Calculated properties

MS2 gives Cd2ZnSe3 (space group I-4m2, #119) (P = 3 GPa) a theoretical band-gap energy of 1.13 eV. When Cd2ZnSe3 (alloy, P63mc) at ambient pressure is measured, the band gap is 1.99 eV (295 K, photoluminescence).
HISS predicts that delafossite CuGaO2 has a theoretical band-gap energy of 3.38 eV. Experimentally, it has a band gap of 2.55 eV (powder, optical absorption).
r2SCAN+rVV10 gives NiRu2 (space group P-3m1) (on the lattice of NiCu2) a theoretical band-gap energy of 0.00 eV.
MS0 predicts that In3Al3Sb2As4 (space group P3m1) has a theoretical band-gap energy of 0.54 eV.
HSE predicts that ZrZnSn2 (space group P4/mmm) has a theoretical band-gap energy of 0.00 eV.
GGA-PBEsol gives Sc5InN6 (space group P2/m) a theoretical band-gap energy of 0.45 eV.
GGA-PBEsol gives V5Mo3 (space group Cmmm, #65) a theoretical band-gap energy of 0.00 eV.
vdW-DF3-opt1 gives Ca2PdNiZn (space group Imm2, #44) ((001) biaxial strain, ε = +3%) a theoretical band-gap energy of 0.00 eV.